optB88-vdW gives Mo3ReS5Se3 in P3m1, #156 (-1.2% uniaxial strain along [11-20]) a density of electronic states g(E) within roughly 0.4 eV on either side of the Fermi level of 0.266 states/eV per atom.

rSCAN gives alpha-Ta5Si3 a density of electronic states g(E) within roughly 0.4 eV on either side of the Fermi level of 0.352 states/eV per atom.

DFT (PBEsol) predicts that CuZn2O3 in Cm, #8 (remark: doubtful) has a density of electronic states g(E) within roughly 0.4 eV on either side of the Fermi level of 0.493 states/eV per atom and a spin polarization around the Fermi energy of -19.33 %.

DFT (PBE) predicts that NbTa5C6 in P-3m1, #164 has a density of electronic states g(E) within roughly 0.4 eV on either side of the Fermi level of 0.322 states/eV per atom.

DFT (PBE) gives CoNiSi4 in C2/m, #12 (-1.5% uniaxial strain along [001]) a density of electronic states g(E) within roughly 0.4 eV on either side of the Fermi level of 0.198 states/eV per atom, an E_strain of 1.704 meV per atom and a longitudinal stress in uniaxial tension (+) or compression (−) of -2.882 GPa.

r2SCAN meta-GGA predicts that TiVO4 in Pmmm has a density of electronic states g(E) within roughly 0.4 eV on either side of the Fermi level of 0.311 states/eV per atom, a spin polarization around the Fermi energy of 99.63 % and a max. atomic spin moment m_s of 1.098 Bohr magnetons.

DFT (PBE) predicts that CuCr2Se4 in Fd-3m, #227 has a density of electronic states g(E) within roughly 0.4 eV on either side of the Fermi level of 0.341 states/eV per atom, a spin polarization around the Fermi energy of 66.54 % and a max. atomic spin moment m_s of 2.736 Bohr magnetons. In experiments on it, the ordered moment is 2.64 μB (for Cr, by polarised neutron diffraction, on a single crystal).

SCAN predicts that Nb2PtNiSi2 in P21/m has a density of electronic states g(E) within roughly 0.4 eV on either side of the Fermi level of 0.465 states/eV per atom.

WC predicts that TaBi2SbO10 in P4mm, #99 (at 1.5 GPa) has a density of electronic states g(E) within roughly 0.4 eV on either side of the Fermi level of 0.378 states/eV per atom.

DFT (PBEsol) gives Co2Pd3Ni3Ge8 in Pm (+0.8% biaxial strain in the (100) plane) a density of electronic states g(E) within roughly 0.4 eV on either side of the Fermi level of 0.397 states/eV per atom.

rev-vdW-DF2 predicts that BiNbC2 in P3m1, #156 has a density of electronic states g(E) within roughly 0.4 eV on either side of the Fermi level of 0.357 states/eV per atom.

DFT (PBEsol) gives ZrTa2Mo3C6 in P2/m, #10 (+0.8% biaxial strain in the (001) plane) a density of electronic states g(E) within roughly 0.4 eV on either side of the Fermi level of 0.421 states/eV per atom, an E_strain of 2.486 meV per atom and an average in-plane stress (tensile positive) of 4.585 GPa.

r2SCAN meta-GGA predicts that Hf5NbN6 in P-3m1 (-1% biaxial strain in the (0001) plane) has a density of electronic states g(E) within roughly 0.4 eV on either side of the Fermi level of 0.301 states/eV per atom, an E_strain of 3.873 meV per atom and an average in-plane stress (tensile positive) of -5.115 GPa.

DFT (PBE) gives NbMn2Al in Fm-3m (spins alternating (110) planes) a density of electronic states g(E) within roughly 0.4 eV on either side of the Fermi level of 0.929 states/eV per atom, a max. atomic spin moment m_s of 1.191 Bohr magnetons and an energy referenced to the solution from a ferromagnetic initial guess of 60.52 meV per Mn atom.

DFT (PBEsol) predicts that Fe4AlGaO8 in F-43m, #216 (remark: doubtful) has a density of electronic states g(E) within roughly 0.4 eV on either side of the Fermi level of 0.472 states/eV per atom and a spin polarization around the Fermi energy of -62.03 %.

DFT (PBEsol) predicts that ZrCo6Ge3Si3 in P-6m2, #187 (at 6 GPa) has a density of electronic states g(E) within roughly 0.4 eV on either side of the Fermi level of 0.642 states/eV per atom.

DFT (PBE) gives PbSi5Ge6 in P3m1, #156 (remark: doubtful) a density of electronic states g(E) within roughly 0.4 eV on either side of the Fermi level of 0.121 states/eV per atom.

DFT-LDA gives NbW2MoS8 in P-6m2, #187 (remark: doubtful) a density of electronic states g(E) within roughly 0.4 eV on either side of the Fermi level of 0.188 states/eV per atom.

DFT (PBEsol) predicts that ScFeGe in P-62m (no spin) has a density of electronic states g(E) within roughly 0.4 eV on either side of the Fermi level of 0.848 states/eV per atom.

DFT (PBE) gives Li2Pd2PtSN8 in C2/m a density of electronic states g(E) within roughly 0.4 eV on either side of the Fermi level of 0.569 states/eV per atom.

r2SCAN meta-GGA predicts that ZrTa7C8 in I4/mmm (+2.4% biaxial strain in the (001) plane) has a density of electronic states g(E) within roughly 0.4 eV on either side of the Fermi level of 0.290 states/eV per atom.

DFT (PBEsol) gives LuLaRu6Si4 in P6/mmm, #191 (-1% biaxial strain in the (0001) plane) a density of electronic states g(E) within roughly 0.4 eV on either side of the Fermi level of 0.823 states/eV per atom and an average in-plane stress (tensile positive) of -3.203 GPa.

DFT (PBEsol) predicts that HfNiSi4 in P2/c, #13 (at 12 GPa) has a density of electronic states g(E) within roughly 0.4 eV on either side of the Fermi level of 0.370 states/eV per atom.

rev-vdW-DF2 predicts that VTa2C3 in P-3m1, #164 has a density of electronic states g(E) within roughly 0.4 eV on either side of the Fermi level of 0.396 states/eV per atom.